## rhombohedral Pt3SeTe5 [#146]
r2SCAN+D3(BJ) results
volume: 24 A^3/atom

## hexagonal Fe3GaSi2 [#191], biaxial ε∥ = +1.6%, (0001) plane
DFT-r2SCAN results
cell length a: 4.994 angstrom
c-axis lattice parameter: 3.842 angstrom
mass density: 5.872 g/cm3
mean nearest-neighbour (NN) spacing: 2.418 angstrom
shortest Si–X distance (X in the first shell): 2.402 angstrom
distance from silicon to the furthest atom in its first coordination sphere: 2.402 angstrom

## cubic F6MnTi [#225], +1% [111] uniaxial strain
DFT-HSE06 results
cell length a: 7.958 angstrom
mass density: 2.857 g/cm3
mean nearest-neighbour (NN) spacing: 1.896 angstrom
shortest Ti–X distance (X in the first shell): 1.865 angstrom
distance from titanium to the furthest atom in its first coordination sphere: 1.865 angstrom
strain averaged over the two transverse directions: -0.407 %
experimental value: unstrained F6MnTi (VF3 type, R-3c): density = 3.09 g/cm³ (powder, X-ray density)

## monoclinic HgSSeZn [#9], +2.4% [010] uniaxial strain, lateral dimensions fixed
DFT-PBEsol results
energy difference ΔE with respect to the unstrained lattice: 4.144 meV atom⁻¹
σ_uniaxial (tensile > 0): 2.311 GPa

## triclinic Ca2O7V2 [#2], biaxial ε∥ = +1%, (001) plane
DFT-r2SCAN results
cell length a: 6.728 angstrom
lattice constant b: 7.012 angstrom
c-axis lattice parameter: 7.011 angstrom
mass density: 3.334 g/cm3
mean nearest-neighbour (NN) spacing: 1.825 angstrom
shortest O–X distance (X in the first shell): 1.657 angstrom
experimental value: Ca2O7V2 (P-1): a = 6.668, b = 6.923, c = 7.018 Å (powder XRD, on the paper's own axes)

## tetragonal Hf2InTa [#123]
DFT-PBEsol results
formation energy per atom: -0.1 eV/atom

## Mn3B4 [Immm]
DFT-PBEsol results
total magnetic moment per atom: 0.7 Bohr magnetons per atom

## monoclinic AlAsGaInSb2 [#9]
DFT (LDA) results
mixing energy relative to InGaAlAs3 and InGaAlSb3 in the Cc structure: 6.349 meV atom⁻¹